Calculated properties

[SevenNet-l3i5 (machine-learned potential)] cubic Bi2TiCoO6 (Fm-3m) (remark: without LO-TO splitting): highest optical phonon frequency at Γ = 755 cm⁻¹
[Stillinger-Weber (force field)] trigonal ordered CdS0.75Te0.25 (P3m1): frequency of the lowest Γ-point optical mode (negative values denote imaginary frequencies) = 49.63 cm⁻¹
[PBE+D3(BJ)] trigonal TiSn3S3Se5 (P3m1), +1% equibiaxial strain in (0001), other strain components zero: ⟨dNN⟩ = 2.627 Å, min. Sn–1NN distance = 2.609 Å, maximum distance from Sn to its first-shell neighbors = 2.705 Å
[revPBE] Pb2ZrTiO6 (P4/mmm) (remark: doubtful): electron band mass = 0.78 m_0
[PBEsol] hexagonal Mg2WB6 (P6/mmm), +2% equibiaxial strain in (0001), other strain components zero: D(E) averaged from about 0.2 eV below to about 0.2 eV above EF = 0.262 states/eV per atom, half-trace of the in-plane stress tensor (compression negative) = 11.38 GPa
[PBEsol] orthorhombic CrSbO4 (Cmcm) (remark: not the ground state): largest local spin magnetic moment μ_spin = 2.609 μ_B
[PET-MAD-S 1.6 (machine-learned potential)] Ba3Al2Sn2 (Immm): average volume per atom = 36.0 Å^3/atom [observed: volume = 35.41 Å³/atom (diffraction)]
[BLYP] cubic CaLaRu2O6 (Fm-3m): total magnetic moment per atom = 0.23 Bohr magnetons per atom
[rSCAN] tetragonal ordered Sr0.5Ca0.5F2 (P4/mmm) (remark: doubtful: it includes the strain energy of another functional's geometry): E_form = -4.22 eV per atom
[r2SCAN] CsCl-type RbI: average volume per atom = 43.4 Å^3/atom [observed: RbI (Fm-3m): volume = 49.47 Å³/atom (diffraction)]
[PET-OMAD-S (machine-learned potential)] D019 YAl3 (P63/mmc): frequency of the lowest Γ-point optical mode (negative values denote imaginary frequencies) = 120.0 cm⁻¹
[PBEsol] orthorhombic Mg2ZnO3 (Immm): average volume per atom = 9.5 Å^3/atom
[PET-OMat-S (machine-learned potential)] cubic MgNiSc4O8 (F-43m): bulk modulus B = 143 GPa
[HSE06@PBE] Ga3AlN4 (Cm), -3% uniaxial strain along [001]: computed E_gap = 3.69 eV [observed: Ga3AlN4 (alloy, P63mc): band gap = 3.95 eV (film, 106 nm, 300 K, spectroscopic ellipsometry)]
[PBEsol] tetragonal Pb2HfNbO6 (P4/mmm): lattice parameter a = 4.071 Å, unit-cell parameter c = 8.158 Å, density = 9.601 g/cm3, ⟨dNN⟩ = 2.194 Å
[vdW-DF-cx] CdHgSSe (Pmm2), +1.2% biaxial strain in the (001) plane: total energy per atom referenced to zero strain = 0.871 meV/atom, half-trace of the in-plane stress tensor (compression negative) = 0.405 GPa